* CoNi₉Ga₂ [P4/mmm]: r²SCAN bulk modulus B 208 GPa
* V5Cr4Ir [P4/mmm]: r²SCAN bulk modulus B 150 GPa
* BaZr(PO₄)₂ [P3̄m1]: r²SCAN bulk modulus B 71 GPa
* Ni3Cu [Pm-3m]: r²SCAN bulk modulus B 206 GPa
* Ca₂Ni₄AlSi₃ [P4̄m2]: r²SCAN bulk modulus B 116 GPa
* Sr₂ZnAs₂ [P6̄m2]: r2SCAN+rVV10 bulk modulus B 43 GPa
* Ba₃Sr₁₃ [Amm2]: r²SCAN bulk modulus B 11 GPa
* NaMoO(P₂O₇) [P2₁2₁2₁]: r2SCAN+U bulk modulus B 34 GPa
* Zr₆As₂O [C2/m]: r²SCAN bulk modulus B 141 GPa
* LaPt3Si [P4mm]: r²SCAN bulk modulus B 156 GPa
* HfZrPd2Cu2Al2 [P-4m2]: r²SCAN bulk modulus B 155 GPa
* Ba₅NbN₄F₂ [Amm2]: r²SCAN bulk modulus B 60 GPa
* Sc4Pd3Pt [R-3m]: r²SCAN bulk modulus B 129 GPa
* ScMg4 [I4/mmm]: r²SCAN bulk modulus B 43 GPa
* CaFeGe2O6 [C2/c]: r2SCAN+U bulk modulus B 109 GPa
* Sr₄Pd₂Au [Cm]: r²SCAN bulk modulus B 33 GPa
* BaMg₂PtGe [I4mm]: r²SCAN bulk modulus B 58 GPa
* Ba3Ag2Al9 [Immm]: r²SCAN bulk modulus B 51 GPa
* MoIr₃Al₂ [P4/mmm]: r²SCAN bulk modulus B 279 GPa
* TiNbAlC [P3̄m1]: r²SCAN bulk modulus B 166 GPa [measured: TiNbAlC (alloy, P63/mmc): bulk modulus = 183 GPa (synchrotron XRD in diamond anvil cell)]
* LaZn₂InAl [I4̄m2]: r²SCAN bulk modulus B 75 GPa
* TaFe₄Al₃ [P4/mmm]: r²SCAN bulk modulus B 152 GPa
* Ca2PdIn8 [P4/mmm]: r²SCAN bulk modulus B 51 GPa
* Mg₂MoO₄(SeO₃) [P2₁]: r²SCAN bulk modulus B 53 GPa
* Y₃Au₄Zn₂ [Amm2]: r²SCAN bulk modulus B 99 GPa
* LiBaB₃S₆ [Cc]: r²SCAN bulk modulus B 23 GPa
* NiV₉O₁₅ [P1̄]: r2SCAN+U bulk modulus B 225 GPa
* Ba₂Mo₃O₁₀ [C2/m]: r2SCAN+U bulk modulus B 104 GPa
* Sr₃LaMn₂Ti₂O₁₂ [R3̄m]: r2SCAN+U bulk modulus B 183 GPa
* Ba₂Mg₁₂Sn₇ [P3̄]: r²SCAN bulk modulus B 43 GPa
* SmAlGe [I4₁md]: r²SCAN bulk modulus B 85 GPa
* ZrTi₄Ru [C2/m]: r²SCAN bulk modulus B 132 GPa